First-principles data

PET-OMat-S (machine-learned potential) predicts that beta-MoSi2 (P6222) (+2% biaxial strain in the (0001) plane) has a mean atomic volume of 13.9 A^3/atom. In the lab, unstrained MoSi2 (I4/mmm) shows a volume of 13.42 Å³/atom (diffraction).
SevenNet-l3i5 (machine-learned potential) predicts that IrPtCo2Cu2 (P3m1) (+1.5% uniaxial strain along [0001]) has a mean atomic volume of 12.9 A^3/atom.
PBE+D3(BJ) predicts that zinc-blende ZnTe has a mean atomic volume of 28.2 A^3/atom. Measurements on it find a volume of 28.22 Å³/atom (diffraction).
GGA-PBE predicts that cubic nickel oxide (NiO) (Fm-3m, No. 225) ((110) in-plane biaxial strain of -0.8%) (remark: not the ground state) has a mean atomic volume of 9.3 A^3/atom. Experimentally, unstrained NiO (Fm-3m) has a volume of 9.12 Å³/atom (diffraction).
r²SCAN gives tetragonal Cu3PTe4 (I-42m, No. 121) ((100) in-plane biaxial strain of -2%) a mean atomic volume of 25.1 A^3/atom.
PET-OMAD-S (machine-learned potential) gives orthorhombic indium(I) chloride (InCl) (Cmcm, No. 63) (-1.2% [010] uniaxial strain) a mean atomic volume of 27.5 A^3/atom. In the lab, unstrained InCl (P213) shows a volume of 29.56 Å³/atom (diffraction).
GFN1-xTB (tight binding) gives SC16 GaAs (Pa-3) a mean atomic volume of 22.1 A^3/atom. Measurements on GaAs (F-43m) find a volume of 22.59 Å³/atom (diffraction).
PET-OMAD-S (machine-learned potential) gives monoclinic Cd2MgSe3 (P21, No. 4) (+0.5% [010] uniaxial strain) a mean atomic volume of 27.5 A^3/atom.
DFT-LDA gives orthorhombic Ru2CaBaO6 (Imm2, No. 44) a mean atomic volume of 11.6 A^3/atom.
rev-vdW-DF2 predicts that hexagonal MgPbS2 (P-6m2, No. 187) has a mean atomic volume of 29.7 A^3/atom.
AM05 predicts that trigonal Ge3Si (P3m1, No. 156) ((0001) in-plane biaxial strain of +2.4%) has a mean atomic volume of 23.2 A^3/atom.
PBE+D3 predicts that Se (Pm-3m) has a mean atomic volume of 22.1 A^3/atom. Measurements on Se (P21/c) find a volume of 29.25 Å³/atom (150 K, diffraction).
EAM (force field) gives orthorhombic Cu2Ni3Co3 (Pmm2, No. 25) ((100) in-plane biaxial strain of +2%) a mean atomic volume of 11.5 A^3/atom.
r²SCAN predicts that Re2AgGa (P4/mmm) has a mean atomic volume of 14.9 A^3/atom.
GFN1-xTB (tight binding) predicts that tetragonal Al4P2AsSb (P-42m, No. 111) (-2.4% [110] uniaxial strain) has a mean atomic volume of 22.0 A^3/atom.
GGA-PBE predicts that monoclinic Al2GaInP4 (Pm, No. 6) (remark: doubtful: the cell isn't fully relaxed) has a mean atomic volume of 22.2 A^3/atom.
WC predicts that BaBeTe2 (R-3m) has a mean atomic volume of 29.2 A^3/atom.
GGA-PBE predicts that cubic Ag2Li (Fd-3m, No. 227) has a mean atomic volume of 19.8 A^3/atom.
GGA-PBE gives hexagonal lutetium (Lu) (P63/mmc, No. 194) a mean atomic volume of 29.0 A^3/atom. Experimentally, it has a volume of 29.69 Å³/atom (diffraction).
PET-OMAD-S (machine-learned potential) predicts that θ-Al2O3 (C2/m) (-2% uniaxial strain along [001]) has a mean atomic volume of 9.4 A^3/atom. Experimentally, unstrained Al2O3 (C2/m) has a volume of 9.37 Å³/atom (diffraction).
GGA-PBEsol predicts that AgSn2AsBr2 (P-6m2) has a mean atomic volume of 26.2 A^3/atom.
MACE-MPA-0 (machine-learned potential) predicts that Ta2W3Nb (Cmm2) has a mean atomic volume of 17.2 A^3/atom.
GGA-PBE predicts that tetragonal MnBaGe (P4/nmm, No. 129) has a mean atomic volume of 29.6 A^3/atom. Measurements on MnBaGe (P4/nmm) find a volume of 26.93 Å³/atom (diffraction).
MACE-MPA-0 (machine-learned potential) gives hexagonal silica (SiO2) (P6222, No. 180) ((10-10) in-plane biaxial strain of +3%) a mean atomic volume of 14.4 A^3/atom. As measured, unstrained SiO2 (P6222) has a volume of 13.23 Å³/atom (diffraction).
GGA-PBE predicts that orthorhombic Ga3As2Sb (Imm2, No. 44) has a mean atomic volume of 25.8 A^3/atom.
GGA-PBE gives Cu3Au-type Ir3Zr a mean atomic volume of 15.7 A^3/atom. In the lab, it shows a volume of 15.29 Å³/atom (diffraction).
SevenNet-0 (machine-learned potential) predicts that cubic nickel chromite (NiCr2O4) (Fd-3m, No. 227) has a mean atomic volume of 10.9 A^3/atom. Experiment gives it a volume of 10.24 Å³/atom (302 K, diffraction).
GGA-PBE gives Zr2Ti4NbN7 (R-3m) (+1% biaxial strain in the (0001) plane) a mean atomic volume of 10.6 A^3/atom.
GGA-PBE predicts that sudburyite (PdSb) (P63/mmc) has a mean atomic volume of 21.2 A^3/atom. In experiments on PdSb (P63/mmc), the volume is 20.10 Å³/atom (diffraction).
rigid-ion Morse (force field) gives orthorhombic ZrGe3O8 (C222, No. 21) a mean atomic volume of 11.2 A^3/atom.
GGA-PBE gives Al (Fm-3m) (started as fcc) a mean atomic volume of 16.4 A^3/atom. When Al (Fm-3m) is measured, the volume is 16.41 Å³/atom (diffraction).
GGA-PBEsol gives tetragonal Zn2Sn2Se3Te (P4/mmm, No. 123) a mean atomic volume of 23.5 A^3/atom.